First-principles data

Within PBE0, ZrRuFeGe (F-43m) is found to have a calculated smallest direct gap of 2.074 eV and a 50th-percentile optical transition energy of 4.750 eV.
CaCl6CsSb (P312, No. 149) was studied in DD-r2SCANH, where its calculated smallest direct gap equals 6.007 eV and its 50th-percentile optical transition energy equals 10.80 eV.
ordered In0.5Al0.5Sb (R3m, No. 160) was studied in GW (G0W0@PBE), where its calculated smallest direct gap equals 0.989 eV.
Within rMS-RPBEl, ordered Rb1.5Cs0.5AgBi (Pm, No. 6) is found to have a calculated smallest direct gap of 0.863 eV.
Al2O4Sr (P21, No. 4) (-1% biaxial strain in the (010) plane) was studied in revM11, where its calculated smallest direct gap equals 11.62 eV and its 50th-percentile optical transition energy equals 19.34 eV. Experiment gives unstrained Al2O4Sr (P21) an optical gap of 6.5 eV (onset of fundamental absorption in VUV spectra).
Within SCAN+rVV10, Cd6S2Se3Te (Cm, No. 8) (+1.6% biaxial strain in the (001) plane, other dimensions held) is found to have a calculated smallest direct gap of 0.618 eV.
Within B3LYP, BaNb2O6 (Pmma, No. 51) (-1.2% biaxial strain in the (001) plane) is found to have a calculated smallest direct gap of 4.250 eV. As measured, unstrained BaNb2O6 (C2221) has a band gap of 3.84 eV (powder, diffuse reflectance).
Within vdW-DF-cx, ordered SbGaS2.5Se0.5 (C2, No. 5) is found to have a calculated smallest direct gap of 1.256 eV.
Rb2TeBr2Cl2I2 (C2/m) (-4.5% uniaxial strain along [010]) was studied in evGW0@r2SCAN, where its calculated smallest direct gap equals 3.800 eV.
Within HSE06, C6N6Na2Pt (P-31m, No. 162) (+1.5% biaxial strain in the (0001) plane, other dimensions held) is found to have a calculated smallest direct gap of 7.252 eV, a strain energy Es of 0.524 meV atom⁻¹ and an average in-plane stress (tensile positive) of 0.565 GPa.
ordered Ca2Sn0.75Ge0.25P2 (P1, No. 1) was studied in HSE06, where its calculated smallest direct gap equals 1.360 eV.
BaCaCu4O6 (P21/m) was studied in r2SCAN0, where its calculated smallest direct gap equals 1.611 eV.
SrTiV2O8 (C2/m) was studied in RS-DDH, where its calculated smallest direct gap equals 4.422 eV.
TlInB2O6 (R-3) (-3% biaxial strain in the (11-20) plane) was studied in GW (G0W0@PBE), where its calculated smallest direct gap equals 4.048 eV.
Within HSE06+D3, skippenite (Bi2Se2Te) (R-3m) (+1.5% biaxial strain in the (11-20) plane) is found to have a calculated smallest direct gap of 1.403 eV, a strain energy Es of 2.277 meV atom⁻¹ and an average in-plane stress (tensile positive) of 0.754 GPa. When unstrained Bi2Se2Te (alloy, R-3m) is measured, the band gap is 0.25 eV (ARPES at 10-80 K).
Within AM05, InLa4O12Sc3 (P-1, No. 2) is found to have a calculated smallest direct gap of 4.149 eV.
Within HSE06, Ba2Bi2Zn (Ibam, No. 72) (+2.4% uniaxial strain along [010], other dimensions held) is found to have a calculated smallest direct gap of 0.851 eV, a strain energy Es of 3.610 meV atom⁻¹ and a longitudinal stress in uniaxial tension (+) or compression (−) of 1.317 GPa.
chalcopyrite As2CdSi was studied in HSE06, where its calculated smallest direct gap equals 1.433 eV. Experimentally, it has a band gap of 1.6 eV.
Within HSE06, ordered AlP0.2Sb0.8 (R3m, No. 160) is found to have a calculated smallest direct gap of 0.940 eV and a directionally averaged hole effective mass (harmonic mean) of 0.226 m₀.
Within mTASK, SrPtCl6 (R-3m) is found to have a calculated smallest direct gap of 2.344 eV.
Cl6CsHgSb (P312, No. 149) was studied in evGW@r2SCAN, where its calculated smallest direct gap equals 5.274 eV.
Al4As3CdSbSe (Pm, No. 6) was studied in PBE0-1/3, where its calculated smallest direct gap equals 2.818 eV.
SbGaF6 (R-3) was studied in HSE06, where its calculated smallest direct gap equals 5.426 eV.
Within PBEsol, ordered Ga0.8Al0.2P (I-4m2, No. 119) is found to have a calculated smallest direct gap of 1.447 eV.
Al2BaBi2O7 (R32, No. 155) (-3% uniaxial strain along [0001]) was studied in M06-2X, where its calculated smallest direct gap equals 7.519 eV.
C24H20Si (P-421c, No. 114) (+0.5% biaxial strain in the (110) plane) was studied in HSE06+D3, where its calculated smallest direct gap equals 5.175 eV, its strain energy Es equals -0.062 meV atom⁻¹ and its average in-plane stress (tensile positive) equals 0.230 GPa.
C14H14N4O4 (P-1, No. 2) (at 0.5 GPa) was studied in HSEsol, where its calculated smallest direct gap equals 3.130 eV.
Cu3NaS2 (R-3m, No. 166) was studied in HSE06 (remark: doubtful), where its calculated smallest direct gap equals 0.884 eV.
Within GW (G0W0@PBE), ordered Cd0.5Zn0.5Te (R3m, No. 160) is found to have a calculated smallest direct gap of 1.649 eV.
AsB4P3 (R3m, No. 160) was studied in GW (G0W0@r2SCAN), where its calculated smallest direct gap equals 3.585 eV.
NbReS8Zr2 (Imm2, No. 44) was studied in GFN1-xTB (tight binding), where its calculated smallest direct gap equals 0.280 eV.
C40 CrSi2 (+1% uniaxial strain along [0001], other dimensions held) was studied in PBEsol, where its calculated smallest direct gap equals 0.541 eV. In the lab, unstrained CrSi2 (P6222) shows a smallest direct gap of 0.67 eV (optical absorption).